With HLE16, we obtain for orthorhombic Mg2Pb3S3Se2 [Imm2] (external pressure of 6 GPa) a theoretical smallest direct gap of 1.507 eV.

With EAM (force field), we obtain for tetragonal Au5Al [P4/mmm] (-0.8% isotropic strain within the (001) plane) (remark: doubtful: it relaxed to a cell whose proportions differ from the given one's by over 8%) an energy relative to the unstrained cell of 0.293 meV/atom and a mean in-plane stress, positive in tension of -0.300 GPa.

With MS-B86bl, we obtain for cubic TiIrCo4 [F-43m] (-1.2% uniaxial deformation along [001]) (remark: doubtful) a net magnetic moment of 1.03 μB per atom.

Calculations on trigonal BaRhO6Br [P312] with HSE yield an elastic Debye temperature of 399.5 K.

With HSE, we obtain for CaSnN2 [P4/nmm] a density of 4.965 g/cm³, a mean distance to the nearest neighbour of 2.114 Å, a lattice constant a of 3.879 Å, a lattice constant c of 8.303 Å and a mean distance from the Sn site to its 5 nearest neighbours of 2.116 Å.

With r²SCAN, we obtain for tetragonal YGaSnSi [P4/mmm] a lattice constant a of 4.312 Å, a lattice constant c of 9.099 Å, a density of 5.995 g/cm³, a mean distance to the nearest neighbour of 2.896 Å, a shortest distance from Sn to its first shell of neighbours of 3.049 Å and a longest distance from Sn to its first shell of neighbours of 3.518 Å.

Calculations on monoclinic Cs2Al2Se3S [Pm] with MACE-MPA-0 (machine-learned potential) yield a volume of 37.8 Å³ per atom.

With PET-OMat-S (machine-learned potential), we obtain for orthorhombic Ag3CuAl4 [Pmmm] a lowest optical phonon at the zone centre (negative if imaginary) of 45.79 cm⁻¹.

Calculations on ilmenite nickel titanium trioxide [R-3] (+1% uniaxial deformation along [0001]) with HSE yield a theoretical band gap of 4.07 eV.

Calculations on Zn3Hg5Se4Te4 [Cm] (P1 order with 50% unlike pairs) with r²SCAN yield a density of 7.054 g/cm³, a mean distance to the nearest neighbour of 2.594 Å, a lattice constant a of 15.29 Å, a lattice constant b of 8.686 Å, a lattice constant c of 7.181 Å and a β of the conventional cell of 90.20 °.

With r²SCAN, we obtain for cubic CrIr3 [Pm-3m] (uniaxially strained by +1.5% along [111], zero transverse strain) a density of states within about 0.2 eV of the Fermi level of 0.679 states/eV per atom, a mean Fermi velocity of 5.956 10⁵ m/s, a spin polarisation near the Fermi level of 40.76 %, a largest spin moment on one atom of 2.449 μB, an energy relative to the unstrained cell of 6.283 meV/atom and a uniaxial stress, positive in tension of 9.446 GPa.

With LDA, we obtain for MnFe2Al [P4/mmm] (on the lattice of MnFe2Ga) a net magnetic moment of 1.33 μB per atom. Experimentally, unstrained MnFe2Al (Fm-3m) has a saturation moment per atom of 0.295 μB (spontaneous magnetisation).

With r²SCAN, we obtain for hexagonal SrLa2Ni3Ag3 [P-62m] a volume of 22.4 Å³ per atom.

With GGA-PBEsol, we obtain for orthorhombic TiVO4 [Pmn2_1] (constrained to the VWO4 lattice) a net magnetic moment of 0.17 μB per atom.

Calculations on orthorhombic MoCr2C [Cmcm] (-1.5% uniaxial deformation along [100]) with r²SCAN yield a volume of 10.4 Å³ per atom.

Calculations on rhombohedral NaRhF6 [R-3] (-0.5% isotropic strain within the (0001) plane) with GGA-PBEsol (remark: doubtful: the cell may not be fully relaxed) yield a volume of 14.6 Å³ per atom.

With vdW-DF2, we obtain for cubic TaMoW2 [Fm-3m] a formation energy of -0.07 eV per atom.

Calculations on monoclinic C2H12Ga2N2 [P2_1/c] (external pressure of 8 GPa) with HSE06+D3(BJ) yield a theoretical band gap of 5.43 eV.

With HSE, we obtain for orthorhombic Li3NbS2Se2 [Cmm2] (+0.8% isotropic strain within the (100) plane) a longest distance from Nb to its first shell of neighbours of 2.391 Å.

Calculations on orthorhombic Zr3Ir2Cu [Cmmm] (-4.5% uniaxial deformation along [001]) with GGA-PBEsol yield a density of states within about 0.2 eV of the Fermi level of 0.727 states/eV per atom and a uniaxial stress, positive in tension of -1.146 GPa.

Calculations on cubic Ba2CdSeO6 [Fm-3m] with GGA-PBEsol yield a lowest optical phonon at the zone centre (negative if imaginary) of 40.84 cm⁻¹.

Calculations on trigonal Pb2CdBr6 [P-31m] (uniaxially strained by -1.5% along [11-20], zero transverse strain) with r2SCAN+rVV10 yield a theoretical band gap of 3.18 eV.

With MACE-MPA-0 (machine-learned potential), we obtain for orthorhombic AgCuIn2S4 [Ama2] a volume of 23.5 Å³ per atom.

With r²SCAN, we obtain for Sr3SiO [Pnma] a hole mass (harmonic mean over directions) of 0.207 m_e.

Calculations on tetragonal Li2TlAsS4 [I-42m] with TASK yield a mean electron effective mass of 0.96 electron masses.

With GGA-PBEsol, we obtain for orthorhombic ZrTa3Ga2 [Fmm2] a formation energy of -0.30 eV per atom.

With GGA-PBEsol, we obtain for tetragonal Rh6IrPt [P4/mmm] a theoretical band gap of 0.00 eV.

With r2SCAN+rVV10, we obtain for hexagonal Ta2MoS4Se2 [P-6m2] (+3% isotropic strain within the (0001) plane) a density of states within about 0.2 eV of the Fermi level of 0.596 states/eV per atom, an energy relative to the unstrained cell of 26.83 meV/atom and a mean in-plane stress, positive in tension of 6.792 GPa.

With PBEsol+DMFT, we obtain for orthorhombic VAu2 [Cmcm] (+3.6% isotropic strain within the (010) plane) a largest lasting moment of a d shell in the paramagnet of 2.544 μB and a largest instantaneous moment of a d shell of 2.930 μB.

With HSE, we obtain for rhombohedral CaZnCdSeO6 [R3] a formation energy of -1.38 eV per atom.

With r²SCAN, we obtain for triclinic InAl3SbAs3 [P1] a bulk modulus of 65 GPa.

Calculations on tetragonal Cd4SSe2Te [P-4m2] with HSE yield a theoretical smallest direct gap of 1.464 eV.